Q: What does MACE-MPA-0 (machine-learned potential) give for YPdSn [F-43m]?
A: The compression modulus is 66 GPa.

Q: What does PET-OMat-S (machine-learned potential) give for Mn3PtNi8 [P4/mmm]?
A: The compression modulus is 169 GPa.

Task: estimate the DFT-PBEsol result for Al4PAs2Sb [Pmm2].
Answer: compression modulus 70 GPa

Task: estimate the MACE-MPA-0 (machine-learned potential) result for CdPb3TeSe3 [Cm] (remark: doubtful).
Answer: compression modulus 26 GPa

Task: estimate the PET-OMat-S (machine-learned potential) result for Sr2FePtO6 [P4/mmm].
Answer: compression modulus 136 GPa

When NbS2 (phase not stated) is measured, the bulk modulus is 57 GPa.
Task: estimate the DFT (LDA) result for NbS2 [P-3m1].
Answer: compression modulus 58 GPa

Task: estimate the DFT-PBEsol result for Ga2AlAs2Sb [P3m1].
Answer: compression modulus 62 GPa

Task: estimate the DFT-PBEsol result for Sn2SeO3 [R-3m].
Answer: compression modulus 77 GPa

As measured, YB6 (Pm-3m) has a bulk modulus of 165.9 GPa (cubic CaB6-type, 300 K, synchrotron X-ray diffraction in diamond anvil cell).
Q: What does MACE-MPA-0 (machine-learned potential) give for YB6 [Pm-3m]?
A: The compression modulus is 168 GPa.

Q: What does MACE-MPA-0 (machine-learned potential) give for TaHfC2 [P4/mmm]?
A: The compression modulus is 329 GPa.

Task: estimate the DFT-PBE result for MnZnS2 [Cm].
Answer: compression modulus 62 GPa

Task: estimate the PET-OMat-S (machine-learned potential) result for CrFeO3 [R32].
Answer: compression modulus 193 GPa

Q: What does SevenNet-0 (machine-learned potential) give for KVS2 [R3m]?
A: The compression modulus is 51 GPa.

Q: What does rigid-ion Morse (force field) give for SnSi3O8 [C2]?
A: The compression modulus is 10 GPa.

Task: estimate the MACE-MPA-0 (machine-learned potential) result for ErNi4Ag [F-43m].
Answer: compression modulus 145 GPa

Q: What does DFT-PBEsol give for cubic CsMnF3 (using the CsCdF3 cell parameters)?
A: The compression modulus is 42 GPa.